τ-phase Tm$_{2}$Ni$_{21}$B$_{6}$ was studied in DFT-r2SCAN, where its electric field gradient (EFG) V$_{zz}$ at thulium nuclei equals 0.00 ×10²¹ V/m², its electric field gradient (EFG) V$_{zz}$ at boron nuclei equals 0.22 ×10²¹ V/m², its EFG asymmetry parameter η at the B site equals 0.00, its B quadrupolar coupling magnitude equals 0.211 MHz and its frequency of the uppermost B NQR line equals 0.106 MHz. Ti4HgGaN2 (space group P-6m2) was studied in DFT-r2SCAN, where its 3d-projected local density of states at the Fermi level per eV per titanium atom equals 0.80, its 5d-projected local density of states at the Fermi level per eV per mercury atom equals 0.028, its 4s-projected local density of states at the Fermi level per eV per gallium atom equals 0.007, its 4p-projected local density of states at the Fermi level per eV per gallium atom equals 0.061 and its 2p-projected local density of states at the Fermi level per eV per nitrogen atom equals 0.021. Cu1 La4 Zn3 (space group #123) was studied in DFT-r2SCAN, where its minimum La–Cu interatomic distance equals 3.18 Å and its minimum La–Zn interatomic distance equals 3.23 Å. As1 Bi1 Fe1 O5 (space group #2) was studied in r2SCAN+U, where its As 4s electron count per atom (filled states) equals 0.5, its centre of gravity of the occupied As 4s states with respect to the top of the valence band equals -10.19 eV, its As 4p electron count per atom (filled states) equals 1.2, its centre of gravity of the occupied As 4p states with respect to the top of the valence band equals -6.52 eV, its O 2p electron count per atom (filled states) equals 5.0 and its centre of gravity of the occupied O 2p states with respect to the top of the valence band equals -4.26 eV. Within DFT-r2SCAN, LaMgRu (space group C2/m) is found to have a bulk modulus K of 61 GPa. In7 Rh5 (space group #107) was studied in DFT-r2SCAN, where its bare conduction-electron plasma energy E$_{p}$ equals 3.20 eV, its minimum unscreened ħω_p over polarizations equals 2.49 eV, its lowest-energy plasmon equals 12.02 eV, its localized surface plasmon resonance quality factor −ε$_{1}$/ε$_{2}$ at 633 nm equals 0.42, its solar energy absorption of an opaque layer equals 38 % and its T$_{lum}$ (film thickness 10 nm) equals 29 %. Within r2SCAN+rVV10, C$_{11}$H$_{12}$ClN$_{3}$O (space group #2) is found to have a ⟨q$_{Bader}$⟩(C) of 0.29 e, a ⟨q$_{Bader}$⟩(H) of 0.23 e, a ⟨q$_{Bader}$⟩(O) of -1.23 e, a ⟨q$_{Bader}$⟩(N) of -1.31 e and a ⟨q$_{Bader}$⟩(Cl) of -0.76 e. La4Mg7Si6 (space group C2/m) was studied in DFT-r2SCAN, where its bulk modulus K equals 63 GPa. Within DFT-HSE06, Ba4O3F2 (space group C2/m) is found to have a calculated minimum vertical gap between the valence and conduction bands of 4.49 eV and a calculated E$_{g}$^SOC of 4.17 eV. Within DFT-r2SCAN, Au2 Gd1 Si2 (space group #139) (remark: metallic, and in good metals electrons carry most of the heat) is found to have a Pugh's ductility index (B/G) of 2.38, a compressional wave velocity of 4.24 km/s, a transverse elastic wave velocity v$_{t}$ of 2.20 km/s, a Debye-averaged speed of sound of 2.46 km/s, a θ$_{Debye}$ of 277 K and a minimal lattice thermal conductivity (k$_{min}$) of 0.69 W/(m K). Al4 Ga1 Ni5 (space group #123) was studied in DFT-r2SCAN, where its bare conduction-electron plasma energy E$_{p}$ equals 7.05 eV, its minimum unscreened ħω_p over polarizations equals 6.82 eV, its solar energy absorption of an opaque layer equals 37 %, its T$_{lum}$ (film thickness 10 nm) equals 41 % and its mean imaginary part of the interband dielectric function from 800 to 2500 nm equals 3.1. Within DFT-r2SCAN, TaNbPd6 (space group Pmm2) is found to have a 5d-projected local density of states at the Fermi level per eV per tantalum atom of 0.78, a 4d-projected local density of states at the Fermi level per eV per niobium atom of 1.04 and a 4d-projected local density of states at the Fermi level per eV per palladium atom of 0.22. Within DFT-r2SCAN, Mg1 Ni2 Ti2 (space group #127) is found to have a formation enthalpy of -0.30 eV per atom. Within DFT-r2SCAN, Al5 Co1 V1 (space group #123) (remark: metallic, and in good metals electrons carry most of the heat) is found to have a Pugh's ductility index (B/G) of 1.37, a compressional wave velocity of 7.66 km/s, a transverse elastic wave velocity v$_{t}$ of 4.66 km/s, a Debye-averaged speed of sound of 5.15 km/s, a θ$_{Debye}$ of 624 K and a minimal lattice thermal conductivity (k$_{min}$) of 1.6 W/(m K). Within DFT-r2SCAN, Ge1 H1 Mn1 Nd1 (space group #129) is found to have a Ge 4p electron count per atom (filled states) of 3.4, an E$_{F}$-referenced center of mass of the occupied Ge 4p partial DOS of -2.77 eV, a H 1s electron count per atom (filled states) of 1.1 and an E$_{F}$-referenced center of mass of the occupied H 1s partial DOS of -4.91 eV. Within r2SCAN+rVV10 shifted to the HSE06 gap, Ag1 Hf1 Rb1 Te3 (space group #11) is found to have a refractive index at 589 nm for light polarized along b of 3.00, a refractive index n at 16° from [100] (λ = 589 nm) of 3.00 and a n (λ = 589 nm, E at 37° to c) of 3.62. Fe1 O4 Sn1 Zn1 (space group #91) was studied in r2SCAN+U, where its Zn 3d electron count per atom (filled states) equals 9.9, its centre of gravity of the occupied Zn 3d states with respect to the top of the valence band equals -5.87 eV, its Fe 3d electron count per atom (filled states) equals 6.2, its centre of gravity of the occupied Fe 3d states with respect to the top of the valence band equals -3.24 eV, its Sn 5s electron count per atom (filled states) equals 0.6 and its centre of gravity of the occupied Sn 5s states with respect to the top of the valence band equals -8.07 eV. Within DFT-r2SCAN, Bi3 Nb1 O9 Ti1 (space group #107) is found to have a formation enthalpy of -2.13 eV per atom. Within DFT-r2SCAN, C6 Cs2 Fe1 N6 Na1 (space group #14) is found to have a N$_{v}$ at room temperature of 7.1e+20 per cm³, a VB1–VB2 splitting in the spin channel of the VBM of 0.00 eV and an energy spacing ΔE between the α- and β-spin valence-band tops of 0.60 eV. Within DFT-r2SCAN, TlInGeCl6 (space group P312) is found to have a r2SCAN E$_{g}$ w/o SOC of 2.97 eV. Within r2SCAN+rVV10, H6 O16 S4 Zn1 (space group #14) is found to have a ΔE(VB1–VB2) of 0.00 eV. Au3 Cs2 O2 Rb5 (space group #139) was studied in DFT-HSE06, where its calculated minimum vertical gap between the valence and conduction bands equals 1.40 eV, its calculated E$_{g}$^SOC equals 1.27 eV and its calculated lowest direct energy gap with spin–orbit effects equals 1.36 eV. Within DFT-r2SCAN, Ag2 Mg8 Sn1 (space group #44) is found to have a calculated E$_{g}$^SOC of 0.00 eV. Within DFT-r2SCAN, Co2 Ge1 Li1 (space group #225) is found to have a volume of 10.8 Å^3/atom. In experiments on it, the volume is 11.41 Å³/atom (diffraction). Within DFT-r2SCAN, Ca2Cu4GeSi3 (space group P-4m2) is found to have a real part of the dielectric function at 633 nm of -9.6 and an imaginary part of the dielectric function at 633 nm of 10. Within DFT-r2SCAN, Sr2Mg3 (space group Cmce) is found to have a real part of the dielectric function at 633 nm of -11 and an imaginary part of the dielectric function at 633 nm of 5.9. Ba3 Cl4 F4 Sr1 (space group #99) was studied in DFT-r2SCAN, where its ΔE(VB1–VB2) equals 0.00 eV. Within r2SCAN+U, Cr2 Mn3 O24 P6 Sb1 (space group #1) is found to have a volume of 12.1 Å^3/atom. Within DFT-r2SCAN, Cu3 Ir1 La6 O16 Sr2 (space group #12) is found to have a distance to the convex hull of 38 meV atom⁻¹, an E$_{coh}$ per atom of 5.94 eV per atom, a ρ$_{calc}$ of 7.11 g/cc and a ΔE$_{f}$ with SOC of -2.677 eV per atom. Within DFT-r2SCAN, C2 Ga1 Zr3 (space group #194) is found to have an interband part of Im ε(ω) at a photon energy of 3 eV of 13 and an interband part of Im ε(ω) at a photon energy of 5 eV of 10. Within DFT-r2SCAN, Al2 In2 Sr3 (space group #71) is found to have a real part of the dielectric function at 633 nm of -3.3 and an imaginary part of the dielectric function at 633 nm of 14. Cu$_{2}$C$_{3}$N$_{3}$H$_{3}$I$_{2}$ (space group #36) was studied in DFT-r2SCAN, where its density of states effective mass for electrons equals 4.1 m0, its conduction-band effective DOS at room temperature equals 2.1e+20 per cm³, its energy distance from the lowest conduction band to the next equals 0.11 eV, its effective hole mass equals 2.2 m0, its DOS effective mass m*$_{DOS}$ (holes) equals 2.9 m0 and its N$_{v}$ at room temperature equals 1.2e+20 per cm³.